Calculated properties

DFT-r2SCAN predicts that Ce2Ni2In [P4/mbm] has a density of 8.38 g/cm³, an energy above competing phases of -6 meV/atom, a cohesive energy of 4.38 eV/atom and a states at Fermi level of 1.32 per eV per atom. DFT-r2SCAN predicts that ZrTi3In2N2 [P3m1] has a density of 6.76 g/cm³, an energy above competing phases of 20 meV/atom, a cohesive energy of 5.46 eV/atom and a states at Fermi level of 0.45 per eV per atom. DFT-r2SCAN gives ScMg15Cu16As16H [Pm] (non-spin-polarized) a calculated band gap of 0.3 eV. DFT-r2SCAN predicts that the (001) surface of NbSiAs [P4/nmm] has a work function of 5.2 eV. r²SCAN+rVV10 predicts that Hf2CoIn [C2/m] has a formation energy of -0.3 eV per atom. PBEsol ΔSCF, scaled to measurement predicts that BaO3 [Aea2] has an estimated energy of Ce³⁺'s lowest 4f-5d absorption of 3.33 eV. DFT-r2SCAN predicts that 4H-BaRuO3 [P63/mmc] has a shear modulus of 61 GPa and a Young's modulus of 155 GPa. r²SCAN+rVV10 predicts that Tl8PbSnTe6 [I4/m] has a density of 8.84 g/cm³, an energy above competing phases of 0 meV/atom and a cohesive energy of 2.89 eV/atom. DFT-r2SCAN predicts that a PmZn2Al2(112) slab [I4/mmm] has an adsorption energy of whole N2 in r2SCAN of -0.38 eV. DFT-r2SCAN gives K2CrO3 [Cmc21] a density of 2.72 g/cm³, an energy above competing phases of 54 meV/atom and a cohesive energy of 4.31 eV/atom. an estimate of Ce³⁺'s light (r²SCAN+U ΔSCF and a learned potential's force constants) gives Na3GdI3Br3 [Cm] an estimated Stokes shift of Ce³⁺ of 0.09 eV and an estimated width of each of Ce³⁺'s two emission bands at 300 K of 114 meV. DFT-r2SCAN predicts that Ni4Pt5 [I4/mmm] has a bulk modulus of 230 GPa. DFT-r2SCAN predicts that a CaCu2Si(0001) slab [P63/mmc] (remark: on the Ca side of (0001), with the saddle 0.63 eV below the gas) has a barrier to splitting gaseous H2O in r2SCAN of 0.00 eV. DFT-r2SCAN gives a Li2PdSn(111) slab [F-43m] an adsorption energy of whole H2S in r2SCAN of -0.51 eV. DFT-r2SCAN predicts that ZrAl4C4 [P-3m1] has a magnetic moment of 0.0 μB per atom. DFT-r2SCAN predicts that an Y2Pt3In5(100) slab [Cmc21] has a work function of 4.2 eV. DFT-r2SCAN predicts that a ScZr4N(100) slab [C2/c] has an adsorption energy of H by r2SCAN of -1.32 eV. DFT-r2SCAN predicts that a Ba5Rh14B10(117) slab [Fmmm] has a surface energy of 1.2 J/m². r²SCAN+DMFT at 600 K with a fixed double counting predicts that MnFeGa [P63/mmc] (double counting: fixed, kelvin: 600) has a magnetic ions' share of the states at the poorer edge of the gap by DMFT, taken as 0 if there is no gap or a wide band sets it of 0.00 %. DFT-PBEsol predicts that SrBi3 [Pm-3m] has a volume of 31 Å³ per atom. DFT-r2SCAN predicts that a L12 TiZn3(211) slab [Pm-3m] has a surface energy of 1.7 J/m². r²SCAN+rVV10 predicts that TlInS2-III [P63/mmc] has a formation energy of -0.7 eV per atom. DFT-r2SCAN gives a CuAu-ordered InGaSb2(112) slab [P-4m2] (remark: on (112), C nearest to Sb, O to Ga and Sb) a barrier to splitting gaseous CO2 in r2SCAN of 1.888 eV. vdW-DF3-opt2 gives TaNbS4 [Pm] a magnetic moment of 0.0 μB per atom.